{"compound": "NaZnGe", "space_group": "P63/mmc", "method": "r²SCAN", "mean atomic volume [Å3/atom]": 19.4}
{"compound": "AgCaF₄", "space_group": "I4/mcm, #140", "method": "r²SCAN", "magnetic moment per atom [μB per atom]": 0.00}
{"compound": "Hg₂OI", "space_group": "C2/m, #12", "method": "r2SCAN+D4", "mass density [g/cm3]": 8.60, "decomposition energy (negative if stable) [meV/atom]": 28}
{"compound": "Rb₂InAlH₄", "space_group": "Pmma, #51", "method": "r²SCAN", "ε_elec from r2SCAN": 5.14}
{"compound": "Ti3NiB2", "space_group": "Pmmm", "method": "GGA-PBE", "mean atomic volume [Å3/atom]": 11.7}
{"compound": "Eu₃Ga₄Si₂", "space_group": "P6̄2m, #189", "method": "r²SCAN", "enthalpy of formation [eV per atom]": -0.66}
{"compound": "KPtSi₃", "space_group": "I4mm, #107", "method": "r²SCAN", "decomposition energy (negative if stable) [meV/atom]": 107, "electronic DOS g(EF) [per eV per atom]": 0.41}
{"compound": "Ba₂MnCd₂As₂O₂", "space_group": "I4/mmm, #139", "method": "r²SCAN", "calculated energy band gap [eV]": 0.93}
{"compound": "Li₆Rh₂ZnGe", "space_group": "Amm2, #38", "method": "GGA-PBE", "enthalpy of formation [eV per atom]": -0.32}
{"compound": "rubidium lead bromide (RbPbBr₃)", "space_group": "Cmcm, #63", "method": "G0W0 with spin-orbit coupling", "calculated energy band gap [eV]": 3.81}
{"compound": "vanadium pentoxide (V₂O₅)", "space_group": "R3̄m, #166", "method": "r²SCAN", "mean atomic volume [Å3/atom]": 15.6, "observed": "V2O5 (Pmmn): volume = 12.65 Å³/atom (diffraction)"}
{"compound": "PdGeTeO₆", "space_group": "C2, #5", "method": "r²SCAN", "mass density [g/cm3]": 6.36, "decomposition energy (negative if stable) [meV/atom]": 80, "E_coh per atom [eV per atom]": 4.10}